First-principles data

At the r²SCAN level, the lithium calcium fluoride LiCaF3 (Pnma) shows a calculated energy gap of 9.07 eV.
At the r²SCAN level, La2Pd6Cu11 intermetallic (R-3m) shows a volume of 14.9 Å³/atom.
At the PBE level, titanium(III) nitride (TiN) (P63/mmc) shows a volume of 9.9 Å³/atom. As measured, TiN (Fm-3m) has a volume of 9.49 Å³/atom (diffraction).
According to vdW-DF-cx, Tl3SeF (R-3) has a D_calc of 8.27 g/cm3 and an E_compound − E_competing phases of 87 meV atom⁻¹.
At the HSE06 level, PbAl2O4 (Ama2) shows a calculated E_g (direct) of 5.27 eV.
According to r²SCAN+U, the nickel fluoride Ni2F5 (P-1) has a magnetic moment of 0.43 μB/atom.
At the r²SCAN+rVV10 level, MnTh2S5 (C2/c) shows a magnetic moment of 0.00 μB/atom.
At the HSE06 level, Li4SrN2 (I41/amd) shows a magnetic moment of 0.00 μB/atom.
At the r²SCAN level, the lithium chromium boride LiCr2B3 (P63/mmc) shows a shear elastic modulus of 181 GPa and an elastic modulus (E) of 428 GPa.
At the PBE level, HfBr4 (P2/c) (no spin) shows a ΔE_f of -1.42 eV atom⁻¹. In the lab, HfBr4 (Pa-3) shows a formation enthalpy of -767.3 kJ/mol (298.15 K).
According to r²SCAN+U, Fe2OBr4 (C2/m) has a volume of 26.8 Å³/atom.
At the r²SCAN level, LaEuScZrO6 (P21) shows a calculated E_g (direct) of 0.62 eV.
According to a Pourbaix diagram (r²SCAN, with tabulated energies of ions and oxides), Sr4Zn3F14 (P-62m) has a worst-case fractional loss of atoms other than oxygen and hydrogen by dissolution or gas release in the window pH 5 to 9, 0.6 to 1 V of 100 %, a volume of solid oxygen-containing products normalised to the starting compound's volume, at its greatest Pourbaix instability between pH 5 and 9 and between 0.6 and 1 V of 0.3, a highest energy above the Pourbaix hull in the window pH 5 to 9, 0.6 V to 1 V of 0.26 eV atom⁻¹ and a decimal logarithm of the peak solubility in mol/kg for 5 ≤ pH ≤ 9 and 0.6 V ≤ E ≤ 1 V of 0.00.
According to r²SCAN+rVV10, the rubidium silver gold iodide Rb2AgAuI6 (P21) has a magnetic moment of 0.00 μB/atom.
At the r²SCAN level, the sodium osmium oxide NaOsO3 (Pnna) shows a magnetic moment of 0.00 μB/atom.
According to r²SCAN, Ta4W3 intermetallic (I4/mmm) has a volume of 17.0 Å³/atom.